Calculated properties

Formula, Symmetry, Case, experiment, Theory, Result
Ge31ReTe8Se24, #160, (10-11)-oriented surface, -, r2SCAN+rVV10, surface energy 0.31 J/m2
Na2InGaGe4N8, #7, "(0 1 0)-oriented surface, against: water", -, r2SCAN+rVV10, semilocal ionisation energy 5.18 eV; semilocal electron affinity 3.21 eV
Rb2CuTaTe2Se2, #15, -, -, HSE06, calculated least direct gap 2.53 eV
ZrMn6AlSn5, #187, -, -, r2SCAN, volume 18.2 Å³/atom
YSc2, #191, -, -, r2SCAN, bulk modulus 48 GPa
NiMoO4, #2, -, -, r2SCAN+U+rVV10, density 4.93 g/cm³; energy above competing phases 25 meV/atom
Ti11Mo5N15, #99, -, -, r2SCAN, density 6.63 g/cm³; energy above competing phases 39 meV/atom; cohesive energy 6.37 eV/atom; states at Fermi level 0.43 per eV per atom
Ti2VFe6AlSi2, Immm, -, -, r2SCAN+rVV10, bulk modulus 250 GPa
LiGdGe30Te24Se8, #8, -, -, HSE06, calculated least direct gap 0.76 eV
LuMg2, #129, -, -, r2SCAN, energy of formation -0.03 eV/atom
Sr2LaAlO5, #46, -, -, "PBEsol ΔSCF, scaled to measurement", estimated energy of Ce³⁺'s lowest 4f-5d absorption 2.75 eV
CoPt3As8, #148, -, -, r2SCAN, net moment 0.00 μB/atom
Hf2ZrO6, #14, "(1 1 -3)-oriented surface, against: InP", -, "band alignment (HSE06, as a correction to r2SCAN)", barrier for electrons from InP by HSE06 1.77 eV; barrier for holes from InP by HSE06 2.32 eV; limiting barrier from InP by HSE06 at the most stable face 1.77 eV
CuMg7Zn8Be15AlTe32, #111, substitutional lithium on the beryllium site (Li_Be), -, "r2SCAN, against HSE06's band edges", "defect's acceptor level, above the valence-band top 0.63 eV; defect's deepest level, from the nearer band edge 0.63 eV; peak energy of the acceptor's emission 2.06 eV; defect's classical barrier to capture 7.04 eV"
W2OsRh3, #13, -, -, r2SCAN, "spin polarisation of the current, negative for the minority spin 0.00 %; lowest plasma frequency of any direction 3.86 eV; highest plasma frequency of any direction 4.74 eV; resistivity times mean free path 11.7 10⁻¹⁶ Ω m²; resistivity times mean free path, along the best axis 10.4 10⁻¹⁶ Ω m²; resistivity times mean free path, along the worst axis 15.0 10⁻¹⁶ Ω m²"
ThB2C2, #127, rich: C, -, r2SCAN, surface energy of the lowest termination of the easiest face where C is richest 1.17 J/m²; work function of the lowest termination of the easiest face where C is richest 4.82 eV
MnTiN2, #166, -, -, r2SCAN, energy of formation -1.24 eV/atom
Ti2TcAl, P4/mmm, (102) surface, -, r2SCAN, surface energy 2.40 J/m2
Sr3Ta2O8, #15, -, -, r2SCAN, bulk modulus 95 GPa
CsGaSe2, #12, -, -, r2SCAN+rVV10, energy of formation -1.14 eV/atom
SrMg2As2, P-3m1, -, -, r2SCAN, shear modulus 40 GPa; Young's modulus 95 GPa
TlIn6Al8IrO24, P-3m1, -, -, r2SCANh, net moment 0.00 μB/atom
MoSi2-type FeAl2, -, -, -, r2SCAN, shear modulus 120 GPa; Young's modulus 274 GPa
InSe, C2/m, -, "InSe (rhombohedral, R3m): density = 5.53 g/cm³", rev-vdW-DF2, density 5.33 g/cm³; energy above competing phases 34 meV/atom